TaVGa (Imma), ε$_{biax}$ = -1% in the (100) plane by DFT (PBEsol) (remark: without LO-TO splitting) -> highest-frequency Γ mode without LO–TO splitting 420 cm^-1
Al$_{5}$P$_{2}$As$_{2}$Sb (R3m) by hybrid DFT (HSE06) -> theoretical smallest direct gap 1.499 eV, hole effective mass (harmonic mean over directions) 0.289 m₀
Bi$_{2}$MoO$_{6}$ (I$\bar{4}$2m) by hybrid DFT (HSE06) -> theoretical smallest direct gap 3.969 eV
zinc-blende SiGe (F-43m), at 3 GPa by PET-OMAD-S (machine-learned potential) (remark: without LO-TO splitting) -> highest-frequency Γ mode without LO–TO splitting 418 cm^-1 [measured: Si0.5Ge0.5 (diamond-type random alloy, Fd-3m): highest zone-centre phonon = 490 cm⁻¹ (film, 300 K, Raman scattering)]
InGaSSe (R3m), ε$_{biax}$ = -3% in the (0001) plane by r2SCAN+D3(BJ) -> strain energy E$_{s}$ 17.04 meV atom⁻¹, average in-plane stress (tensile positive) -3.743 GPa
MnAu$_{5}$ (P$\bar{6}$2m), sheared by +2.25% between the [0001] and [1$\bar{1}$00] axes by PET-OMat-S (machine-learned potential) -> strain energy E$_{s}$ 0.640 meV atom⁻¹, τ$_{shear}$ 0.524 GPa
BaSrPtGa (R3m), at 2 gigapascals by DFT (PBEsol) -> atomic volume 31.6 Å3/atom
MoTaAlC (P-6m2) by MACE-MPA-0 (machine-learned potential) -> B$_{0}$ 185 GPa
TaRuAs (F$\bar{4}$3m), ε$_{biax}$ = +3% in the (111) plane by hybrid DFT (HSE06) -> theoretical VBM–CBM gap 1.10 eV
NiAs-type BaO (P6$_{3}$/mmc) by DFT (PBEsol) -> average lattice thermal conductivity at 300 K 4.220 W/mK, lattice contribution to the thermal conductivity normal to the c axis at 300 K 3.919 W/mK, Tr(κ$_{L}$)/3 at 300 K with zero isotopic mass variance 4.230 W/mK [measured: BaO (Fm-3m): thermal conductivity = 2.3 W/(m K) (300 K)]
LiTlSSe (I2$_{1}$2$_{1}$2$_{1}$) by hybrid DFT (HSE06) -> theoretical smallest direct gap 1.855 eV
In$_{2}$TaNbO$_{8}$ (P2), ε$_{biax}$ = +0.75% in the (010) plane by DFT (r2SCAN) (remark: without LO-TO splitting) -> highest-frequency Γ mode without LO–TO splitting 808 cm^-1
MoV2C2 (R-3m), on the lattice of ZrV2C2 by vdW-DF-cx -> density of states within about 0.2 eV of the Fermi energy 0.891 states/eV per atom
Na$_{2}$GeBr$_{4}$ (Cmmm) by DFT (PBEsol) -> Debye temperature from elastic constants 167.4 K
Ti$_{2}$PdCu (P4/mmm), cell parameters taken from Sc$_{2}$PdCu by DFT (r2SCAN) -> density of states within about 0.2 eV of the Fermi energy 1.037 states/eV per atom, average electron speed at the Fermi level 2.961 10⁵ m/s, degree of spin polarisation around E$_{F}$ 25.10 %, maximum local spin moment 0.830 μB
SrAu$_{2}$As$_{2}$ (I4/mmm) by PET-OMAD-S (machine-learned potential) -> elastic stiffness constant C$_{44}$ 7.60 GPa, ν$_{H}$ 0.419, polycrystalline P-wave velocity 3.109 km s⁻¹, transverse sound velocity v$_{t}$ of the polycrystalline aggregate 1.161 km s⁻¹, Debye temperature from elastic constants 140.8 K
LuCoBN (P4/nmm) by hybrid DFT (HSE06) -> minimum optical phonon frequency ω$_{min}$ at the Γ point (imaginary modes negative) 111.9 cm^-1
In$_{2}$Al$_{2}$P$_{3}$As (R3m) by PET-OMat-S (machine-learned potential) (remark: without LO-TO splitting) -> highest-frequency Γ mode without LO–TO splitting 424 cm^-1
ZrNb3O6 (R-3) by SevenNet-0 (machine-learned potential) -> atomic volume 14.5 Å3/atom
InGaZnO$_{4}$ (R3m), (10$\bar{1}$0) in-plane biaxial strain of +1%, no out-of-plane cell relaxation by PET-OMAD-S+D3(BJ) (machine-learned potential) -> strain energy E$_{s}$ 2.681 meV atom⁻¹, average in-plane stress (tensile positive) 3.649 GPa
SnCd$_{3}$SSe$_{3}$ (R3m) by DFT (r2SCAN) -> a 4.039 Å, c 39.56 Å, mass density 6.459 g/cm^3, average nearest-neighbor distance 2.831 Å, minimum distance from S to its nearest neighbors 2.769 Å, distance from S to its farthest first-shell neighbor 2.787 Å
CdHg$_{2}$Zn$_{3}$Se$_{6}$ (P3m1) by DFT (r2SCAN) -> mass density 6.325 g/cm^3, average nearest-neighbor distance 2.529 Å, a 4.162 Å, c 20.71 Å, ⟨d⟩ from the Se site to its 4 NNs 2.566 Å
Ga$_{3}$In$_{2}$N$_{4}$Sb (Imm2) by DFT (r2SCAN) -> atomic volume 17.0 Å3/atom
BeZnSeTe (R3m), +1.5% uniaxial strain along [1-100] by DFT (PBEsol) -> minimum optical phonon frequency ω$_{min}$ at the Γ point (imaginary modes negative) 60.30 cm^-1, one-third of the trace of the high-frequency dielectric tensor 7.552, mean long-wavelength refractive index 2.748
In3As2 (R-3m) by DFT (PBEsol) -> theoretical VBM–CBM gap 0.00 eV
AuAlI$_{4}$ (I$\bar{4}$) by hybrid DFT (HSE06) -> effective mass of electrons 0.37 m₀
Zn$_{5}$Se$_{4}$Te (I$\bar{4}$m2), ε$_{biax}$ = +2% in the (100) plane by r2SCAN+D4 -> theoretical smallest direct gap 1.337 eV
C54 TiGe2 (Fddd), -1.5% uniaxial strain along [001] by DFT (PBEsol) -> atomic volume 15.4 Å3/atom [measured: unstrained TiGe2 (Fddd): volume = 15.97 Å³/atom (diffraction)]
Rh$_{3}$Ag$_{2}$Sb (P$\bar{3}$m1), ε$_{biax}$ = -2.4% in the (0001) plane by DFT-LDA -> density of states within about 0.2 eV of the Fermi energy 0.857 states/eV per atom
CsNaTa$_{2}$O$_{6}$ (Fm$\bar{3}$m) by MACE-MPA-0+D3(BJ) (machine-learned potential) (remark: without LO-TO splitting) -> highest-frequency Γ mode without LO–TO splitting 852 cm^-1
Ba2Au2Sn (Immm), -3% biaxial strain in the (100) plane by hybrid DFT (HSE06) -> atomic volume 29.5 Å3/atom
BeSnPAs (Cc) by TASK -> hole effective mass (harmonic mean over directions) 0.228 m₀